| crystal | symmetry | case | experiment | functional | remark | result |
|---|---|---|---|---|---|---|
| rhombohedral SrPb₂Zr₂Nb₂O₁₂ | R-3m, #166 | - | - | HSE06@PBE | - | calculated band-gap energy 4.12 eV |
| TaIrCo2 | P4/mmm | at 5 GPa | - | DFT (PBEsol) | - | volumetric strain -1.605 % |
| trigonal In₂HfTaSi₂ | P-3m1, #164 | - | - | PW91 | - | average DOS within approximately ±0.2 eV of the Fermi level 0.471 states/eV per atom |
| rhombohedral HgPbO₃ | R32, #155 | - | - | SevenNet-l3i5 (machine-learned potential) | - | B0 106 GPa |
| trigonal Mg₃Sb₂ | P-3m1, #164 | - | a = 4.564, c = 7.231 Å (polycrystal, powder X-ray diffraction), density 3.99 g/cm³ (hexagonal, 298 K) | r2SCAN meta-GGA | - | unit-cell parameter a 4.567 Å; c 7.244 Å; volumetric mass density 4.016 g/cm3; average nearest-neighbour interatomic distance 2.879 Å |
| MoSSe | - | nanosheet, +1% biaxial strain in its plane | - | HSE06@PBE | doubtful | ionization energy 6.15 eV |
| rhombohedral Ga₂NP | R3m, #160 | - | - | DFT (PBEsol) | - | volume 15.6 Å³/atom |
| SnSSe | - | nanosheet, on the lattice of WSSe | - | DFT (PBEsol) | - | average DOS within approximately ±0.2 eV of the Fermi level 0.608 states/eV per atom |